compound, symmetry, functional, atomic volume [A^3/atom], measured
C12H15N5O5, P-1, r2SCAN+rVV10, 8.6, -
ScMgZr2, "P4mm, no. 99", r2SCAN meta-GGA, 23.3, -
Ir2MnGa, P4/mmm, r2SCAN meta-GGA, 13.9, -
CrCo5Ir6, "Immm, no. 71", r2SCAN meta-GGA, 12.9, -
AcAlIO6, "P312, no. 149", r2SCAN meta-GGA, 14.0, -
Rb3KOs2O8, "P-3m1, no. 164", r2SCAN meta-GGA, 19.7, -
SrSn3Se4, "Pm, no. 6", r2SCAN+rVV10, 27.7, -
cadmium(II) sulfide, "Pmmn, no. 59", r2SCAN+rVV10, 27.2, CdS (F-43m): volume = 24.81 Å³/atom (diffraction)
K2Pu3S6, C2/m, r2SCAN+rVV10, 28.7, -
PaTiI6, "P-31m, no. 162", r2SCAN+U+rVV10, 41.4, -
Hf2Ru5GaB2, "P4/mbm, no. 127", r2SCAN meta-GGA, 13.2, -
Li3CoMnO5, "C2/m, no. 12", r2SCAN+U, 8.1, -